MoRh8 in #187 by r²SCAN => ΔHf -0.11 eV/atom
W4Sb2Se8S3 in #146 by HSE => theoretical bandgap 1.74 eV
Cu3V4O12(3 2 1) surface in #204 by r²SCAN => surface energy σ 0.74 J m⁻²
CaTiSe2 in #12 by r²SCAN (remark: the magnetic order is undecided) => max. atomic moment 1.47 Bohr magnetons, magnetization 0.02 T, spin polarization ratio at the Fermi energy (absolute value) 5 %, energy change from FM to the most stable non-FM ordering -47 meV per magnetic atom
La2NiMnO6 in #148 by r²SCAN+U => max. atomic moment 2.61 Bohr magnetons, magnetization 0.16 T, energy change from FM to the most stable non-FM ordering -45.4 meV per magnetic atom [measured: La2NiMnO6 (P21/c): saturation moment per atom 0.42 μB (polycrystal, magnetization at 5 K); La2NiMnO6 (double perovskite): ordered moment 3 μB (ceramic, for Mn, neutron diffraction)]
Sc2Re in #63 by r²SCAN => ΔHf 0.06 eV/atom
W3RhP2 in P21/m by r²SCAN+rVV10 => density 14.28 g cm⁻³, decomposition energy (negative if stable) 220 meV per atom, cohesion energy 6.56 eV/atom, DOS at EF 0.57 per eV per atom
LaCo3Ga2 in #191 by r²SCAN => bulk modulus K 110 GPa
PtSb4Si4Te11 in #1 by r²SCAN+rVV10 => E_exf per unit area 18.2 meV/Å^2, IP of the freestanding monolayer 4.73 eV, areal magnetization of an isolated monolayer 0 μB per nm², theoretical offset of the lowest direct gap above the band gap Eg in a free-standing single layer 0.00 eV, theoretical band gap shift of the free-standing single layer relative to the bulk 0.41 eV
Ti3PtP2 in #25 by r²SCAN+rVV10 => ΔHf -1.15 eV/atom
Hf2Ni6Al5 in #200 by r²SCAN => ΔHf -0.63 eV/atom
orthorhombic Ca2Sn by r²SCAN => mean atomic volume 31.9 Å³ per atom